When RbMgAsBr₆ in P312 is calculated with PET-OMat-S (machine-learned potential), the V/N is 36.6 Å³ per atom.
When InAl2PSb2 in Imm2 is calculated with PET-OMat-S (machine-learned potential), the highest zone-center phonon frequency of the computed cell is 407.5 cm-1.
We ran r2SCAN meta-GGA on MgSiN₂ in I4̄2d (P = 15 GPa) and found that its lattice constant a is 4.532 Å, its cell parameter along the c axis is 7.658 Å, its calculated density is 3.395 g/cm³, its mean distance to the closest neighbouring atom is 1.799 Å and its average distance from the Mg site to its 4 nearest neighbors is 2.037 Å. In the lab, MgSiN2 (Pna21) at ambient pressure shows a density of 3.12 g/cm³ (X-ray density, X-ray powder diffraction).
When Ba₂MgSeO₆ in Fm3̄m is calculated with r2SCAN meta-GGA (remark: without LO-TO splitting), the ω_max(Γ) is 675 cm-1.
We ran r2SCAN meta-GGA on LaZnSi in P4/nmm (on the lattice of LaZnAl) and found that its mean distance to the closest neighbouring atom is 2.798 Å and its average distance from the Si site to its 4 nearest neighbors is 2.625 Å.
When MoCo₃ in Pm3̄m is calculated with r2SCAN meta-GGA, the V/N is 11.3 Å³ per atom. Experimentally, MoCo3 (P63/mmc) has a volume of 11.69 Å³/atom (diffraction).
When ordered Ge₀.₃Si₀.₇ in R3m (+1.5% isotropic strain within the (0001) plane) is calculated with GGA-PBEsol (remark: without LO-TO splitting), the ω_max(Γ) is 485 cm-1. In experiments on Ge0.3Si0.7 (alloy, Fd-3m), the highest zone-centre phonon is 499 cm⁻¹ (film, Raman).
We ran HSE06 hybrid DFT on PbHg₂ZnS₄ in R3m (lattice fixed to that of CdHg₂ZnS₄) and found that its calculated energy gap is 1.55 eV.